Calculated properties

- rhombohedral ordered Sc0.75Al0.25N in R-3m: PET-MAD-S 1.6 (machine-learned potential) volume 10.5 Å³/atom
- GeBiTe3 in R-3: rVV10 energy of formation -0.15 eV/atom
- Sc2In3Ga3N8 in P3m1: PBEsol volume 13.6 Å³/atom
- orthorhombic In4AlP4Sb in Imm2: PBEsol transverse speed of sound in a polycrystal 2.533 km/s, elastic Debye temperature 284.6 K
- tetragonal KAgGa2S4 in I-42m: r²SCAN+D3(BJ) computed band gap 1.42 eV
- rock salt SrO in Fm-3m: r²SCAN+rVV10 energy of formation -3.05 eV/atom; vs observed: formation enthalpy -592 kJ/mol (298 K, Kubaschewski thermochemical tables)
- trigonal Cu2AgSn2 in P-3m1: SOGGA (remark: doubtful) density of states within about 0.2 eV of the Fermi level 0.382 states/eV per atom
- orthorhombic ordered Mg0.5Hg0.5S in Pmn2_1: TPSS energy of formation -0.77 eV/atom
- rhombohedral GaSnO2 in R-3m: r²SCAN density of states within about 0.2 eV of the Fermi level 0.093 states/eV per atom, Drude plasma energy (mean over directions) 6.656 eV, Drude plasma energy (in the basal plane) 8.073 eV, resistivity times mean free path, ρλ (mean over directions) 16.72 10⁻¹⁶ Ω m², resistivity times mean free path, ρλ (in the basal plane) 11.46 10⁻¹⁶ Ω m²
- cubic Sr4O3 in P-43m: HSE06 density 3.599 g/cm³, mean distance to the nearest neighbour 2.423 Å, lattice constant a 5.686 Å, mean distance from Sr to its 3 nearest neighbours 2.423 Å
- orthorhombic ScGa2 in Cmcm: PBEsol volume 17.9 Å³/atom; vs observed: ScGa2 (Imma): volume 18.06 Å³/atom (diffraction)
- orthorhombic TaPd2 in Immm, +1.2% (001) biaxial strain: LDA volume 15.2 Å³/atom; vs observed: unstrained TaPd2 (Immm): volume 15.36 Å³/atom (diffraction)
- rhombohedral ordered In0.5Al0.5Sb in R3m, +0.8% uniaxial strain parallel to [11-20]: PET-OMAD-S (machine-learned potential) volume 31.9 Å³/atom
- Pt7Ni in Fm-3m: r²SCAN+SOC (remark: doubtful) density of states within about 0.2 eV of the Fermi level 1.422 states/eV per atom
- monoclinic CuNbO3 in C2/m, +2.4% (001) biaxial strain: r²SCAN lowest optical phonon at the zone centre (negative if imaginary) 33.69 cm⁻¹
- tetragonal LaGeAl3 in I4mm: LDA volume 19.8 Å³/atom
- In4AsBi3 in Pmm2: PBEsol+D3(BJ) (remark: doubtful: it includes the strain energy of another functional's geometry) energy of formation 0.11 eV/atom
- rhombohedral SrCa3Ag6In2 in R3m: PBEsol volume 22.6 Å³/atom
- orthorhombic Hf2N2S in Immm, -1.2% uniaxial strain parallel to [010]: HSE06 computed band gap 3.19 eV
- monoclinic Cu2HgSnSTe3 in Cm, at a pressure of 4.5 GPa: r²SCAN lowest optical phonon at the zone centre (negative if imaginary) 30.32 cm⁻¹
- rhombohedral In4NP2As in R3m, at a pressure of 8 GPa: PBEsol (remark: without LO-TO splitting) top optical phonon 529 cm-1
- tetragonal Ba2SbZnN in P4/mmm: optB88-vdW volume 29.0 Å³/atom
- triclinic PdSe2Br6 in P-1: TASK computed smallest direct gap 1.692 eV
- monoclinic MoV2N in C2/m: mBEEF density of states within about 0.2 eV of the Fermi level 0.682 states/eV per atom, mean Fermi velocity 3.904 10⁵ m/s
- Li2CdSiSe4 in I-4, -0.8% uniaxial strain along [100]: HSE06 computed smallest direct gap 3.483 eV, energy relative to the unstrained cell 0.149 meV/atom, uniaxial stress, positive in tension -0.243 GPa
- orthorhombic Ta2ZrGe6 in C222: SevenNet-l3i5 (machine-learned potential) lowest optical phonon at the zone centre (negative if imaginary) 96.70 cm⁻¹
- trigonal Sn3S2Se4 in P-3m1, +4.5% biaxial strain in (0001), no Poisson relaxation: PET-OMAD-S+D3(BJ) (machine-learned potential) (remark: doubtful: it relaxed to a cell whose proportions differ from the given one's by over 8%) energy relative to the unstrained cell 39.60 meV/atom, mean in-plane stress, positive in tension 5.630 GPa
- Fe2AgAl3 in P4/mmm: PBEsol+SOC density of states within about 0.4 eV of the Fermi level 0.796 states/eV per atom, largest spin moment on one atom 0.408 μB, largest orbital moment on one atom, in size 0.023 μB
- rhombohedral CsIrTe2 in R-3m, +2.25% uniaxial strain parallel to [0001]: HSE06 computed smallest direct gap 1.655 eV
- orthorhombic AuAgIn3Sn in Pmm2: PET-MAD-S 1.6 (machine-learned potential) highest zone-centre vibration of the computed cell 145.3 cm⁻¹, energy of mixing from AuAgIn4 and AuAgSn4 in the P4/mmm structure -9.704 meV/atom
- orthorhombic PbO2 in Pnnm: CAM-B3LYP (remark: doubtful) computed smallest direct gap 2.516 eV
- Ca2PtO4 in Imma: PBEsol energy of formation -2.00 eV/atom